DFT results

LaCuOS (space group P4/nmm) by HSEsol -> theoretical E$_g$ 2.84 eV; vs measured: band gap = 3.14 eV (tetragonal, direct)
trigonal cesium antimony chloride (space group P321, #150), geometry: r2SCAN-rVV10 by B3LYP -> theoretical E$_g$ 3.39 eV; vs measured: optical gap = 2.96 eV (powder, diffuse reflectance)
Pb$_3$BiP$_3$O$_{12}$ (space group Cc, #9) by HSE06 -> theoretical E$_g$ 5.07 eV
aluminum iodide (AlI$_3$) (space group P2$_1$/c, #14) by HSE06+D3 -> theoretical E$_g$ 3.95 eV